As measured, unstrained Ga (Cmce) has a volume of 19.59 Å³/atom (diffraction). SevenNet-0 (machine-learned potential) gives Ga in Cmce, #64 (-1.2% biaxial strain in the (001) plane) (remark: doubtful: it relaxed to a cell whose proportions differ from the given one's by over 8%) a cell volume per atom of 20.1 Å^3/atom.
Measurements on CsCuCl3 (P6122) find a volume of 26.94 Å³/atom (diffraction). MACE-MPA-0 (machine-learned potential) gives CsCuCl3 in P63/mmc a cell volume per atom of 28.4 Å^3/atom.
As measured, unstrained La2Zr2O7 (Fd-3m) has a volume of 14.26 Å³/atom (diffraction). DFT-PBE gives La2Zr2O7 in Fd-3m (+3% uniaxial strain along [001]) a cell volume per atom of 14.8 Å^3/atom.
PET-OMAD-S (machine-learned potential) gives SnBr2 in P42/mnm a cell volume per atom of 35.4 Å^3/atom.
GFN1-xTB (tight binding) predicts that PdNi3Si4 in Pm, #6 (+1.2% uniaxial strain along [001]) (remark: doubtful: it relaxed to a cell whose proportions differ from the given one's by over 8%) has a cell volume per atom of 14.4 Å^3/atom.
DFT-PBE predicts that TaCoB2 in Pnma, #62 has a cell volume per atom of 9.6 Å^3/atom.
Experimentally, unstrained Ge (Fd-3m) has a volume of 22.64 Å³/atom (298 K, diffraction). GFN1-xTB (tight binding) gives hexagonal-diamond Ge (-1% uniaxial strain along [11-20]) a cell volume per atom of 24.2 Å^3/atom.
Measurements on unstrained ZnSe (P63mc) find a volume of 22.39 Å³/atom (diffraction). DFT-PBE predicts that wurtzite ZnSe in P63mc, #186 (+1.5% biaxial strain in the (0001) plane) has a cell volume per atom of 24.1 Å^3/atom.